r²SCAN+rVV10 run on TlCuThSe3 (Cmcm, No. 63) finished: volume per atom = 26.9 Å³/atom [expt.: volume 26.79 Å³/atom (100 K, diffraction)]